| crystal | space group | system | functional | remark | result | measured |
|---|---|---|---|---|---|---|
| Sr2Ag2ZrSe2S3 | C2/m | - | SevenNet-0+D3(BJ) (machine-learned potential) | - | K_0 60 GPa | - |
| KGaPo2 | I4/mcm | (101) surface, 8.2 Å film | WC | - | conduction band minimum below the vacuum level 3.25 eV | - |
| stannite Cu2HgSnTe4 | - | vanadium incorporated on the mercury sublattice, 1/4 substitution | DFT-LDA | doubtful: the moment doesn't fit the electron count, so bands are partly filled on this k-mesh | M_tot per cell 2.083 μ_B; largest local magnetic moment (spin contribution) 1.963 μ_B | - |
| germanium monosulfide | P63mc | nanosheet, 1-layer slab | rVV10 | doubtful | conduction band minimum below the vacuum level 4.23 eV | GeS (Pnma): electron affinity 4.11 eV (photoemission ionisation energy minus band gap) |
| Hf3Si2 | P4/mbm | gallium incorporated on the silicon sublattice, 1/12 substitution | r²SCAN | - | N(E) within ~0.4 eV of E_F 0.629 states/eV per atom | - |
| (001) SrCuSn2 surface | Cmcm | slab thickness = 9.0 Å | HSEsol | - | calculated E_g 0.00 eV | - |
| KSrRhH6 | F-43m | neutral hydrogen vacancy, cell size N_atoms = 36 | GGA-PBEsol | - | M_tot per cell 1 μ_B; largest local magnetic moment (spin contribution) 0.176 μ_B | - |
| (11-20) RhPt2Zn surface | R-3m | slab thickness = 9.6 Å | r²SCAN | - | N(E) within ~0.2 eV of E_F 0.866 states/eV per atom; spin polarisation in the vicinity of the Fermi level -11.29 %; largest local magnetic moment (spin contribution) 1.198 μ_B | - |